First-principles data

formula, symmetry, case, experiment, functional, remark, result
hexagonal MgCdZnO₃, #186, "neutral vacancy on the Cd sublattice, 48-site supercell", -, r2SCAN+rVV10, "doubtful: the moment doesn't fit the electron count, so bands are partly filled on this k-mesh", M_tot per cell 1.746 μB; largest local spin magnetic moment μ_spin 0.460 μB
SrMgAu5, I-4m2, "(100) surface, 10.7 Å film", -, rev-vdW-DF2, -, mean density of states in a window of roughly ±0.2 eV centred on EF 0.370 states/eV per atom
orthorhombic SrMg₂Pd, #63, "neutral vacancy on the Sr sublattice, supercell size: 32 atoms, reference: pure elements", -, r2SCAN+D3(BJ)-ATM+SOC, doubtful: it includes the strain energy of another functional's geometry, formation energy 2.40 eV
cubic Cs₂NaYCl₆, #225, -, volume = 30.97 Å³/atom (diffraction), LDA, -, V/N 28.0 A^3/atom